Computed values

Within DFT (PBEsol), YSc4GaN6 (space group Cm) (-0.5% biaxial strain in the (100) plane) is found to have a volume of 11 Å³/atom. fcc aluminum was studied in rVV10, where its volume equals 16 Å³/atom. In experiments on it, the volume is 16.41 Å³/atom (diffraction). NiSi2 (space group Fm-3m) was studied in DFT-LDA, where its volume equals 13 Å³/atom. Experimentally, NiSi2 (Fm-3m) has a volume of 13.17 Å³/atom (diffraction). Within PET-OMat-S (machine-learned potential), MoN3Ta2 (space group P-6, #174) is found to have a volume of 11 Å³/atom. La8Te (space group P-62m, #189) was studied in PET-OMat-S (machine-learned potential), where its volume equals 36 Å³/atom. Sc6CdB2Sb (space group P4/mmm) (+3.6% uniaxial strain along [001]) was studied in DFT (PBEsol), where its volume equals 20 Å³/atom. Cr2Sn6Ti (space group C222, #21) was studied in SevenNet-l3i5 (machine-learned potential), where its volume equals 21 Å³/atom. Within r2SCAN meta-GGA, HfN5Nb2Zr2 (space group R3m, #160) (at 8 gigapascals) is found to have a volume of 11 Å³/atom. Within r2SCAN meta-GGA, C5Ta8 (space group R-3m, #166) is found to have a volume of 13 Å³/atom. zirconium nitride (ZrN) (space group P63/mmc, #194) ([11-20] axis strained uniaxially by +1.5%) was studied in CHGNet 0.3.0 (machine-learned potential), where its volume equals 12 Å³/atom. Measurements on unstrained ZrN (Fm-3m) find a volume of 11.99 Å³/atom (diffraction). Within DFT (PBEsol), zinc germanium nitride (ZnGeN2) (space group P3m1, #156) is found to have a volume of 12 Å³/atom. Experimentally, ZnGeN2 (Pna21) has a volume of 11.40 Å³/atom (diffraction). Sr3TiRu2O9 (space group Cmmm) was studied in SevenNet-0 (machine-learned potential), where its volume equals 12 Å³/atom. SnHfO2S (space group P4/mmm) (at 4 GPa) was studied in DFT (PBEsol), where its volume equals 16 Å³/atom. GeSi (space group I-4m2, #119) was studied in GFN1-xTB (tight binding), where its volume equals 23 Å³/atom. F2HP (space group P212121, #19) (at 1.5 gigapascals) was studied in PET-OMat-S+D3(BJ) (machine-learned potential), where its volume equals 12 Å³/atom. cubic lanthanum titanium trioxide was studied in DFT (PBEsol), where its volume equals 12 Å³/atom. Experimentally, LaTiO3 (Pm-3m) has a volume of 12.05 Å³/atom (diffraction). Within DFT (PBEsol), LiInPtSn (space group F-43m) is found to have a volume of 18 Å³/atom. Within DFT (PBEsol), ZrSi3O8 (space group C2) is found to have a volume of 18 Å³/atom. GeSi5 (space group P2/m, #10) (at 1 gigapascals) was studied in DFT (PBEsol), where its volume equals 20 Å³/atom. Within WC, NbP2Ta (space group Imm2, #44) ((100) plane strained biaxially by +2%) is found to have a volume of 16 Å³/atom. Within MACE-MPA-0 (machine-learned potential), GeN2OSi (space group P21, #4) ((100) plane strained biaxially by -1%) is found to have a volume of 13 Å³/atom. CaO6PbSrTi (space group I-4, #82) ((001) plane strained biaxially by -2.25%) was studied in DFT (PBEsol), where its volume equals 12 Å³/atom. Within DFT-LDA, HgZnO2 (space group Cmmm) (+2.4% uniaxial strain along [100]) is found to have a volume of 15 Å³/atom. Within PET-MAD-S 1.6 (machine-learned potential), cubic lanthanum aluminate ((001) plane strained biaxially by -2%) is found to have a volume of 10 Å³/atom. When unstrained LaAlO3 (Pm-3m) is measured, the volume is 11.08 Å³/atom (diffraction). Within DFT (PBEsol), antiperovskite InLa3N ((001) plane strained biaxially by -3%) is found to have a volume of 25 Å³/atom. As measured, unstrained InLa3N (Pm-3m) has a volume of 26.96 Å³/atom (diffraction). Within DFT (PBE), CuH3Zn (space group Pm-3m, #221) (at 6 gigapascals) is found to have a volume of 8 Å³/atom. NbRh (space group P4/mmm, #123) was studied in DFT (PBE), where its volume equals 16 Å³/atom. As measured, it has a volume of 15.38 Å³/atom (diffraction). RuSi2 (space group Fm-3m, #225) was studied in DFT (PBE), where its volume equals 15 Å³/atom. Co3Fe3Pt2 (space group P-4m2, #115) ((001) plane strained biaxially by -0.5%) was studied in PET-OMat-S (machine-learned potential), where its volume equals 13 Å³/atom. HfSe8Zr3 (space group P-4m2, #115) (at 1 gigapascals) was studied in DFT-LDA, where its volume equals 22 Å³/atom. InLi2Mg (space group Fm-3m, #225) was studied in DFT (PBE), where its volume equals 19 Å³/atom. Within SevenNet-l3i5 (machine-learned potential), N2TiZr (space group P4/mmm, #123) ((110) plane strained biaxially by -1%) is found to have a volume of 11 Å³/atom.